DFT results

[DFT-PBE] sodium metaphosphate (NaPO₃) in #167, ε_biax = +3% in the (0001) plane, all other strains zero: calculated direct band gap = 3.551 eV
[vdW-DF-C09] magnesium orthosilicate (Mg₂SiO₄) in #227: volume = 10 Å^3/atom [measured: volume = 9.36 Å³/atom (diffraction)]
[PBE+D3(BJ)] Ta₂WReS₈ in #25, biaxially strained by +2% in the (010) plane: density of states within about 0.4 eV of the Fermi energy = 0.216 states/eV per atom, strain energy per atom = 11.49 meV/atom, avg. in-plane stress (+ = tension) = 5.153 GPa
[DFT-PBEsol] AlBN₂ in #26, +3% strain applied along the [100] axis: strain energy per atom = 9.496 meV/atom, σ_uniaxial (tensile > 0) = 12.42 GPa
[r²SCAN+rVV10] Pb₃C₂Ge in #8: density of states within about 0.4 eV of the Fermi energy = 0.241 states/eV per atom
[DFT-r2SCAN] SnP in I4mm (remark: doubtful: it includes the strain energy of another functional's geometry): E_form = 0.0 eV/atom
[SevenNet-l3i5 (machine-learned potential)] alpha-gallium, biaxially strained by +1.2% in the (100) plane (remark: without LO-TO splitting): highest phonon wavenumber at q = 0 (without LO–TO splitting) = 177 cm⁻¹ [measured: unstrained Ga (Cmce): highest zone-centre phonon = 246 cm⁻¹ (Raman scattering)]
[PET-OMat-S (machine-learned potential)] FeCoMnNi in #47, -2% strain applied along the [100] axis: volume = 11 Å^3/atom
[DFT-PBE] Ti₂CdPb in #47, biaxially strained by +0.75% in the (001) plane (remark: without LO-TO splitting): highest phonon wavenumber at q = 0 (without LO–TO splitting) = 210 cm⁻¹
[Tersoff (force field)] Ge3Si5 in Cmm2, -0.8% uniaxial strain along [010]: strain energy per atom = 0.582 meV/atom, σ_uniaxial (tensile > 0) = -1.112 GPa
[DFT-PBE] SrCaHf₂O₆ in #123 (remark: doubtful): mh* (harmonic average over directions) = 1.276 m₀
[DFT-PBE] In2SbAlAs4 in P3m1, on the lattice of In2GaAlAs4: density of states within about 0.2 eV of the Fermi energy = 0.229 states/eV per atom
[DFT-r2SCAN] Y3Sc2AlN6 in Cm, +0.8% biaxial strain in the (100) plane: largest Sc–ligand distance in the first coordination shell = 2.398 angstrom, perpendicular strain ε⊥ along the (100) normal = -0.645 %
[PET-OMat-S (machine-learned potential)] Fe2Co3Pd3 in P4mm: elastic stiffness constant C44 = 104.4 GPa, Poisson's ratio (Hill) = 0.273, polycrystalline longitudinal sound velocity = 4.833 km s⁻¹, shear sound speed (polycrystalline) = 2.699 km s⁻¹, Debye temperature ΘD from the average sound velocity = 381.5 K
[MACE-MPA-0 (machine-learned potential)] Ti₄CrAlN₂ in #187: lowest q = 0 optical phonon frequency ν_opt (minus sign if imaginary) = 85.19 cm⁻¹
[DFT (LDA)] Nb₂CAs MAX phase, biaxially strained by -1.5% in the (0001) plane: calculated energy gap = 0.0 eV [measured: unstrained Nb2CAs (P63/mmc): band gap = 0 eV (a metal, no gap)]